Calculations on Nb1 O4 Tl1 (space group No. 13) with GGA-PBEsol yield a formation enthalpy of -1.95 eV atom⁻¹.

Calculations on C6H4Br2O2S (space group No. 7) with r2SCAN+D3(BJ) yield a volume per atom of 13.5 Å³/atom.

With r2SCAN meta-GGA, we obtain for Al3As2Sb (space group Immm) a mass density of 4.883 g/cc, a nearest-neighbor distance averaged over all atoms of 2.600 Å, a cell parameter a of 3.724 Å, a b of 5.457 Å, a c-axis lattice parameter of 11.80 Å and a ⟨dNN⟩ (Al site, 6-fold coordination) of 2.722 Å.

With HSE06 hybrid DFT, we obtain for Al1 Cr1 (space group No. 227) a formation enthalpy of -0.13 eV atom⁻¹.

Calculations on Al1 Ga3 Se3 Te1 (space group No. 156) with HSE06+D3 yield a cell parameter a of 3.837 Å, a c-axis lattice parameter of 33.36 Å, a mass density of 4.691 g/cc, a nearest-neighbor distance averaged over all atoms of 2.488 Å, a shortest Al–neighbor distance in the first coordination shell of 2.468 Å and a longest Al bond length in the first coordination shell of 2.603 Å.

With SCAN+rVV10, we obtain for Cs2GeClBr3 (space group Immm) (-1% biaxial strain in the (001) plane) a mh* (harmonic average over directions) of 0.154 m_0, a strain energy Es of 1.122 meV per atom and a direction-averaged in-plane stress σip (positive for tension) of -0.513 GPa.

With PBEsol+DMFT, we obtain for alpha-NbO2 (space group I41/a) a largest lasting magnetic moment of any d shell in the paramagnetic regime of 0.030 Bohr magnetons and a largest instantaneous d-shell magnetic moment of 1.397 Bohr magnetons.

Calculations on Fe1 Ir3 Pd3 Pt1 (space group No. 25) (cell parameters taken from FePtPd3Ni3) with GGA-PBEsol yield a net magnetization of 0.38 μB/atom.

Calculations on Zn2SnSSe2 (space group Imm2) with LAK yield an electronic density of states near the Fermi level (within about 0.2 eV) of 0.164 states/eV per atom.

Calculations on Be2SnPbAs4 (space group I-4) (at 1 GPa) with r2SCAN meta-GGA yield a volume per atom of 22.5 Å³/atom.

With OFR2, we obtain for Co8 Ge1 (space group No. 139) an electronic density of states near the Fermi level (within about 0.2 eV) of 0.996 states/eV per atom, a near-EF spin polarization of -57.30 % and a largest atomic spin magnetic moment of 1.515 Bohr magnetons.

With PET-OMat-S (machine-learned potential), we obtain for Cd3 Hg1 Se2 Te2 (space group No. 38) a volume per atom of 33.2 Å³/atom.

As measured, As1 Cu3 S4 (Pmn21) has a volume of 18.46 Å³/atom (diffraction). Calculations on As1 Cu3 S4 (space group No. 7) with r2SCAN meta-GGA yield a volume per atom of 18.1 Å³/atom.

With r2SCAN meta-GGA, we obtain for Al3 Ga3 N4 Sb2 (space group No. 156) a RI at 193 nm of 1.443.

With HISS, we obtain for Ni2 P2 U1 (space group No. 139) a net magnetization of 0.48 μB/atom.

With MACE-MPA-0 (machine-learned potential), we obtain for As1 Au2 P1 S8 (space group No. 81) a G_VRH of 8.92 GPa, a Hill Young's modulus EH of 22.86 GPa, a single-crystal elastic constant C11 of 48.51 GPa, a single-crystal elastic constant C12 of 1.21 GPa, a single-crystal elastic constant C13 of 12.32 GPa and a single-crystal elastic constant C33 of 18.42 GPa.

With HISS, we obtain for Ti3TaMn4 (space group Pmmm) an electronic density of states near the Fermi level (within about 0.4 eV) of 0.873 states/eV per atom.

With SCAN+rVV10, we obtain for Ti2NbSiGe5 (space group C2) (remark: doubtful: it includes the strain energy of another functional's geometry) a formation enthalpy of -0.49 eV atom⁻¹.

Calculations on Eu2 Ge1 Si1 Zn2 (space group No. 187) with PET-OMat-S (machine-learned potential) yield a volume per atom of 22.6 Å³/atom.

Calculations on Cl1 Ni1 O3 Sr2 (space group No. 129) with AM05 yield an electronic density of states near the Fermi level (within about 0.4 eV) of 0.409 states/eV per atom, a near-EF spin polarization of 6.34 % and a largest atomic spin magnetic moment of 0.585 Bohr magnetons.

Calculations on S1 Se5 Sn2 V1 (space group No. 156) with rev-vdW-DF2 yield an electronic density of states near the Fermi level (within about 0.2 eV) of 0.474 states/eV per atom, a near-EF spin polarization of 73.16 % and a largest atomic spin magnetic moment of 1.417 Bohr magnetons.

Calculations on Hf3Zr2WN6 (space group P3m1) with GGA-PBEsol yield a lowest optical phonon frequency at Γ (imaginary shown as negative) of 34.33 cm^-1.

Calculations on Co3 Ge1 Nb2 (space group No. 194) with HSE06 hybrid DFT yield an electronic density of states near the Fermi level (within about 0.4 eV) of 0.722 states/eV per atom.

Calculations on M'-LuTaO4 (space group No. 13) (+2% biaxial strain in (100), no Poisson relaxation) with BEEF-vdW (remark: doubtful) yield a mh* (harmonic average over directions) of 1.962 m_0.